- strontium manganese trioxide (No. 167): HISS (remark: not the ground state; doubtful) volume 10.7 Å³/atom; vs experiment: SrMnO3 (P63/mmc): volume 11.64 Å³/atom (diffraction)
- V8W (No. 139): DFT-r2SCAN volume 13.5 Å³/atom
- BaBiS3 (Pm-3m): WC volume 28.1 Å³/atom
- Co3Cu6Ni2Rh (No. 139): HISS (remark: doubtful) volume 12.4 Å³/atom
- Ge2HgS2Te (No. 164), under an applied pressure of 1.5 GPa: PET-MAD-S 1.6 (machine-learned potential) volume 21.9 Å³/atom
- Hf3NbO8 (No. 65), uniaxial [010] strain of +3%: DFT-r2SCAN volume 10.9 Å³/atom
- scandium sesquioxide (No. 148): rigid-ion Morse (force field) volume 12.4 Å³/atom; vs experiment: Sc2O3 (Ia-3): volume 11.96 Å³/atom (diffraction)
- Cd3Hg2S3Se2 (No. 160): DFT-HSE06 volume 27.1 Å³/atom
- 1T-palladium diselenide, uniaxial [0001] strain of +1.2%: DFT-PBEsol volume 19.3 Å³/atom; vs experiment: unstrained PdSe2 (Pbca): volume 21.20 Å³/atom (diffraction)
- CuIn4SSb4 (No. 160): DFT-r2SCAN volume 31.5 Å³/atom
- monoclinic Cu2SiS3 (Cc), +3% biaxial strain in the (001) plane: r2SCAN+D3(BJ)-ATM volume 17.9 Å³/atom
- GaNb6Ni (No. 200): DFT-r2SCAN volume 16.7 Å³/atom
- AlLiNiSc (No. 216): DFT-PBEsol volume 14.3 Å³/atom
- CuNb (No. 129): SevenNet-l3i5 (machine-learned potential) volume 15.4 Å³/atom
- pyrochlore Lu2O7V2, under an applied pressure of 4 GPa: DFT-r2SCAN volume 10.9 Å³/atom
- C18H14O2Se2 (No. 2), -1.5% (001) biaxial strain: rVV10 volume 10.5 Å³/atom
- B2Rh (No. 59): DFT-r2SCAN volume 9.2 Å³/atom
- CuHf2InO6 (No. 146): DFT-PBEsol volume 12.3 Å³/atom
- wolframite-type gallium orthotantalate: DFT-r2SCAN volume 10.6 Å³/atom
- GaNi2O6P (No. 146): DFT-r2SCAN volume 9.0 Å³/atom
- YScAu2Si2 (P3m1), at 8 GPa: MACE-MPA-0 (machine-learned potential) volume 17.7 Å³/atom
- MgAgAlSe3 (Cm): DFT-r2SCAN volume 25.2 Å³/atom
- CuIn3La4 (No. 123): PET-OMat-S (machine-learned potential) volume 29.3 Å³/atom
- C2GeMo4P (No. 187): SCAN+rVV10 volume 12.8 Å³/atom
- Ir2RhTe8 (No. 2): DFT-r2SCAN volume 25.0 Å³/atom
- C2Sn2TiZr3 (No. 156), uniaxial [11-20] strain of +2.4%: DFT-r2SCAN volume 17.5 Å³/atom
- Ta2W3 (No. 166), uniaxial [0001] strain of -1.5%: DFT-PBEsol volume 16.2 Å³/atom
- H4I4SeSn4Te3 (No. 160): r2SCAN+rVV10 volume 27.0 Å³/atom
- AgNi4PdSn8 (No. 12), -2% (001) biaxial strain: MACE-MPA-0 (machine-learned potential) volume 19.9 Å³/atom
- Ga2PAs (Cm): DFT-PBEsol volume 21.3 Å³/atom
- Rb2SnBr2I2 (I4/mmm): PET-OMAD-S (machine-learned potential) volume 42.7 Å³/atom
- CeRhIn (P-62m), +0.75% biaxial strain in the (0001) plane: PET-OMat-S (machine-learned potential) volume 22.3 Å³/atom